HISS+SOC predicts that La4IrRh3Au2 (space group Cm) (+2.25% uniaxial strain along [100], other dimensions held) has a density of states within about 0.2 eV of the Fermi energy of 0.451 states/eV per atom. HSE06 predicts that trigonal Ga2 Ir2 Sc1 Sr1 (space group P-3m1) has a single-crystal elastic constant C33 of 111.4 GPa, a single-crystal elastic constant C44 of 38.84 GPa, a Voigt-Reuss-Hill Poisson ratio ν_VRH of 0.270, a longitudinal sound velocity vl (polycrystalline) of 4.057 km s⁻¹, a polycrystalline shear wave velocity of 2.277 km s⁻¹ and a Debye temperature ΘD from the average sound velocity of 276.1 K. BEEF-vdW predicts that trigonal Ni1 Rh1 Ru4 (space group P3m1) (external pressure of 5 GPa) has a computed electronic band gap of 0.00 eV. r2SCAN predicts that monoclinic ordered Zn0.5Cd0.5Sn2O3 (space group Pm) has a direction-averaged hole mass mh (harmonic mean) of 1.420 mₑ. rev-vdW-DF2 predicts that cubic GeTe (space group Fm-3m) (external pressure of 2 GPa) has an average volume per atom of 25.8 Å³ per atom. Experimentally, GeTe (Fm-3m) at ambient pressure has a volume of 26.81 Å³/atom (diffraction). PBEsol gives Nb2MoO8 (space group Cmm2) (+3% biaxial strain in the (001) plane, other dimensions held) a CBM effective mass of 0.72 mₑ. B3LYP predicts that Cs2InBiBr6 (space group Fm-3m) (-1% biaxial strain in the (001) plane) has a computed electronic band gap of 1.65 eV. PET-OMat-S (machine-learned potential) gives monoclinic Ag3 Au2 Pt4 (space group C2/m) a bulk modulus of 158 GPa. rVV10 gives monoclinic C5 Fe1 O5 (space group C2/c) (biaxially strained by +1.2% in the (100) plane) a CBM effective mass of 4.79 mₑ. MACE-MPA-0 (machine-learned potential) predicts that tetragonal Pt2 Sc1 Si2 (space group I4/mmm) has a lowest zone-center optical phonon frequency (negative if imaginary) of 46.56 cm^-1. MS-PBEl predicts that orthorhombic Ba3 Nb1 O5 (space group Immm) has a computed electronic band gap of 0.00 eV. PBEsol+DMFT gives monoclinic Co2 Ni5 Pd5 (space group C2/m) a long-time d-shell moment in the paramagnet (maximum over sites) of 1.725 μB and a max. instantaneous d moment of 1.930 μB. PBE+U gives orthorhombic C2 Gd1 Ir1 (space group Pnma) a magnetization M of 1.75 μB per atom. PBEsol gives monoclinic Au6 Sc1 Zn1 (space group C2/m) (atomic ordering with C2/m symmetry) a density of states within about 0.4 eV of the Fermi energy of 0.475 states/eV per atom and an E − E(P4/mmm ordering) of 2.883 meV atom⁻¹. HSE06 predicts that rhombohedral Cd1 Pb2 S4 Sn1 (space group R-3m) has a computed minimum direct band gap of 0.806 eV. PBEsol gives rhombohedral Ir1 Rh4 (space group R-3m) a lowest zone-center optical phonon frequency (negative if imaginary) of 81.24 cm^-1. PBEsol gives tetragonal Ge1 Pt1 Ti1 (space group P4/nmm) (biaxially strained by +2.25% in the (001) plane) an average volume per atom of 18.6 Å³ per atom. PET-OMat-S (machine-learned potential) gives orthorhombic Co5 Cu2 (space group Immm) a bulk modulus of 178 GPa. PET-OMat-S (machine-learned potential) gives Fe2Co5Ni5 (space group C2/m) a lowest zone-center optical phonon frequency (negative if imaginary) of 147.0 cm^-1. HSE06 predicts that orthorhombic Ba3 O9 Ti2 Zr1 (space group Pmm2) (biaxially strained by +2% in the (010) plane) has a computed minimum direct band gap of 4.069 eV. PET-OMAD-S (machine-learned potential) predicts that tetragonal Al3 Ga2 N4 P1 (space group I-4m2) has a bulk modulus of 160 GPa. LAK gives V2SnO6 (space group P-31m) (spins ferromagnetic) a density of states within about 0.4 eV of the Fermi energy of 0.412 states/eV per atom, a spin polarization near the Fermi level of 99.90 % and a maximum site-projected spin moment of 1.019 μB. r²SCAN+D3(BJ) predicts that ferrocene (C10H10Fe) (space group P21/c) (external pressure of 4 GPa) has a computed minimum direct band gap of 3.115 eV. r2SCAN predicts that cubic Ba1 Bi1 O3 (space group Pm-3m) (external pressure of 8 GPa) has an optical reflectivity at a wavelength of 589 nm of 0.435 %, an index of refraction at 589 nm of 0.926, a k (589 nm) of 0.104, an index of refraction at 193 nm of 2.313 and a k (193 nm) of 0.782.